{"formula": "Fe1 Pt1 Sc4", "sg": "#123", "xc": "PET-OMat-S (machine-learned potential)", "elastic stiffness coefficient c44 [GPa]": 35.30, "Hill-averaged Poisson ratio": 0.292, "longitudinal acoustic velocity (polycrystalline average) [km/s]": 4.247, "vt (polycrystal) [km/s]": 2.300, "θD^el [K]": 282.1}
{"formula": "Al1 C1 Mo1 Nb1", "sg": "#164", "xc": "PET-OMAD-S (machine-learned potential)", "elastic stiffness coefficient c44 [GPa]": 132.3, "Hill-averaged Poisson ratio": 0.242, "longitudinal acoustic velocity (polycrystalline average) [km/s]": 6.734, "vt (polycrystal) [km/s]": 3.927, "θD^el [K]": 542.1}
{"formula": "iron(II) sulfide", "sg": "#187", "case": "at the lattice parameters of TiS", "experimental value": "unstrained FeS (tetragonal anti-PbO type, P4/nmm): Debye temperature = 257 K (single crystal, calorimetric, relaxation calorimetry)", "xc": "r²SCAN", "remark": "doubtful", "elastic stiffness coefficient c44 [GPa]": 29.87, "Hill-averaged Poisson ratio": 0.303, "longitudinal acoustic velocity (polycrystalline average) [km/s]": 5.585, "vt (polycrystal) [km/s]": 2.968, "θD^el [K]": 401.5}
{"formula": "Fe1 Ga1 Mo2 N1", "sg": "#123", "case": "at the lattice parameters of Cr2FeGaN", "xc": "PET-OMat-S (machine-learned potential)", "elastic stiffness coefficient c44 [GPa]": 150.2, "Hill-averaged Poisson ratio": 0.320, "longitudinal acoustic velocity (polycrystalline average) [km/s]": 8.077, "vt (polycrystal) [km/s]": 4.159, "θD^el [K]": 622.7}
{"formula": "C1 I1 N1", "sg": "#129", "xc": "rVV10", "elastic stiffness coefficient c44 [GPa]": 4.37}
{"formula": "Pd1 Sr1 Tl1", "sg": "#189", "xc": "r²SCAN", "elastic stiffness coefficient c44 [GPa]": 30.80, "Hill-averaged Poisson ratio": 0.321, "longitudinal acoustic velocity (polycrystalline average) [km/s]": 3.116, "vt (polycrystal) [km/s]": 1.599, "θD^el [K]": 181.3}
{"formula": "Fe1 Ni12 Pt3", "sg": "#123", "xc": "EAM (force field)", "elastic stiffness coefficient c44 [GPa]": 109.8, "Hill-averaged Poisson ratio": 0.341, "longitudinal acoustic velocity (polycrystalline average) [km/s]": 4.859, "vt (polycrystal) [km/s]": 2.388, "θD^el [K]": 355.6}
{"formula": "Bi3 Cs1 Zn4", "sg": "#123", "xc": "PET-OMat-S (machine-learned potential)", "elastic stiffness coefficient c44 [GPa]": 5.40, "Hill-averaged Poisson ratio": 0.359, "longitudinal acoustic velocity (polycrystalline average) [km/s]": 1.952, "vt (polycrystal) [km/s]": 0.915, "θD^el [K]": 96.83}
{"formula": "Mn1 P1 Ru1", "sg": "#189", "xc": "SevenNet-l3i5 (machine-learned potential)", "remark": "not the ground state", "elastic stiffness coefficient c44 [GPa]": 76.23, "Hill-averaged Poisson ratio": 0.321, "longitudinal acoustic velocity (polycrystalline average) [km/s]": 5.867, "vt (polycrystal) [km/s]": 3.013, "θD^el [K]": 423.6}
{"formula": "HfAgZn2", "sg": "Fm-3m", "xc": "r²SCAN", "elastic stiffness coefficient c44 [GPa]": 59.67, "Hill-averaged Poisson ratio": 0.348, "longitudinal acoustic velocity (polycrystalline average) [km/s]": 4.019, "vt (polycrystal) [km/s]": 1.939, "θD^el [K]": 255.8}
{"formula": "Ni9 Sc1 Y2", "sg": "#166", "xc": "SevenNet-0 (machine-learned potential)", "elastic stiffness coefficient c44 [GPa]": 44.00, "Hill-averaged Poisson ratio": 0.344, "longitudinal acoustic velocity (polycrystalline average) [km/s]": 5.318, "vt (polycrystal) [km/s]": 2.594, "θD^el [K]": 359.4}
{"formula": "Hf2 Sn1 V1", "sg": "#123", "xc": "SevenNet-l3i5 (machine-learned potential)", "remark": "doubtful: it relaxed to a cell whose proportions differ from the given one's by over 8%", "elastic stiffness coefficient c44 [GPa]": 22.06, "Hill-averaged Poisson ratio": 0.420, "longitudinal acoustic velocity (polycrystalline average) [km/s]": 3.331, "vt (polycrystal) [km/s]": 1.240, "θD^el [K]": 156.1}
{"formula": "WAu4", "sg": "R-3m", "xc": "EAM (force field)", "elastic stiffness coefficient c44 [GPa]": 23.01, "Hill-averaged Poisson ratio": 0.413, "longitudinal acoustic velocity (polycrystalline average) [km/s]": 3.326, "vt (polycrystal) [km/s]": 1.280, "θD^el [K]": 167.4}
{"formula": "NaRuS2", "sg": "P-3m1", "xc": "HSE", "elastic stiffness coefficient c44 [GPa]": 29.45, "Hill-averaged Poisson ratio": 0.336, "longitudinal acoustic velocity (polycrystalline average) [km/s]": 5.000, "vt (polycrystal) [km/s]": 2.483, "θD^el [K]": 318.6}
{"formula": "Ba4Fe", "sg": "Pm-3m", "xc": "GGA-PBEsol", "elastic stiffness coefficient c44 [GPa]": 9.09, "maximum site-projected spin moment [μ_B]": 2.342, "Hill-averaged Poisson ratio": 0.091, "longitudinal acoustic velocity (polycrystalline average) [km/s]": 2.179, "vt (polycrystal) [km/s]": 1.461, "θD^el [K]": 131.8}
{"formula": "LuNbN2", "sg": "P63/mmc", "xc": "PET-OMAD-S (machine-learned potential)", "elastic stiffness coefficient c44 [GPa]": 171.5, "Hill-averaged Poisson ratio": 0.200, "longitudinal acoustic velocity (polycrystalline average) [km/s]": 6.426, "vt (polycrystal) [km/s]": 3.934, "θD^el [K]": 576.3}